Simulation summary

Compound & Space group & System & Functional & Calculated VBM–CBM gap [eV] & lab value \\
\hline
Cu2ZnI4 & I-42m & -1% uniaxial strain along [100] & r2SCAN+D3(BJ)-ATM & 2.15 & Cu2ZnI4 (I-42m): band gap = 3.1 eV (film, optical absorption) \\